DFT results

Tl₂CdSnSe₄ (I-42m)
functional: DD-RSH-CAM with spin-orbit coupling
calculated band gap E_g: 1.0 eV
experiment: band gap 1.32 eV (300 K, optical absorption)

β-BaP₂O₆
functional: r²SCAN
calculated band gap E_g: 6.2 eV

Zn₂Ga₂Te₃Cl₄ (P1)
functional: HSE06
calculated band gap E_g: 3.4 eV

Th₂(CN₂)N₂ (P-3m1)
functional: HSE06
calculated band gap E_g: 3.1 eV

Lu₂SiCl₂ (R-3m)
functional: HSE06
calculated band gap E_g: 0.2 eV

Ga2ZrCl6 (Fm-3m)
functional: r2SCAN+D4
calculated band gap E_g: 3.8 eV

SbAsF₆ (Pm)
functional: r²SCAN
calculated band gap E_g: 5.3 eV

Rb₂Te₉ (C2)
functional: HSE06
calculated band gap E_g: 0.7 eV